DFT results

## Y3Al2BN6 (P3m1, no. 156)
vdW-DF-C09 results
computed E_gap: 1.66 eV

## Mn3Co3Sn2 intermetallic (P4mm, no. 99), uniaxially strained by +2.25% along [100]
DFT (PBEsol) results
remark: not the ground state
near-Fermi-level density of states (DOS, window half-width ≈ 0.2 eV): 1.124 states/eV per atom
spin polarization P close to the Fermi level: -26.97 %
largest local magnetic moment (spin contribution): 2.690 μB
energy relative to the unstrained structure: 2.381 meV per atom
σ (uniaxial, tension positive): 2.537 GPa

## potassium lanthanum zirconium oxide KLaZr2O6 (I-42m, no. 121), at 4.5 gigapascals
DFT (LDA) results
computed E_gap: 3.88 eV

## SiTiN (Pmn21)
PET-OMat-S (machine-learned potential) results
lowest q = 0 optical phonon frequency ν_opt (minus sign if imaginary): 119.4 cm^-1

## face-centered cubic metallic rhodium
DFT (PBE) results
mean atomic volume: 14.0 Å3/atom
experiment: volume = 13.75 Å³/atom (diffraction)

## barium calcium manganese oxide BaCaMn2O6 (P-6m2, no. 187)
DFT (r2SCAN) results
remark: doubtful: it includes the strain energy of another functional's geometry
formation energy per atom: -2.52 eV per atom

## gallium bismide (P63/mmc, no. 194)
DFT (LDA) results
near-Fermi-level density of states (DOS, window half-width ≈ 0.2 eV): 0.564 states/eV per atom
energy per atom referenced to the CsCl-type structure: -5.49 meV per atom

## Pt2AgZn intermetallic (Pmmm, no. 47)
WC results
near-Fermi-level density of states (DOS, window half-width ≈ 0.2 eV): 0.344 states/eV per atom
Fermi velocity averaged over the Fermi surface: 7.987 10⁵ m/s

## ZrSSe (C2/m, no. 12)
DFT (PBE) results
remark: doubtful: it includes the strain energy of another functional's geometry
formation energy per atom: -1.47 eV per atom

## Al2AsP (R3m)
DFT (PBEsol) results
ρ_calc: 3.072 g/cm3
avg. NN distance rNN: 2.391 Å
a: 3.938 Å
unit-cell parameter c: 19.30 Å
average nearest-neighbor distance at the 4-coordinate P site: 2.388 Å

## AgAuPb4 (I422)
MACE-MPA-0 (machine-learned potential) results
bulk modulus B: 46 GPa

## Pt2Se3Te (P3m1, no. 156), -1.6% (0001) biaxial strain
DFT (LDA) results
computed E_gap: 0.00 eV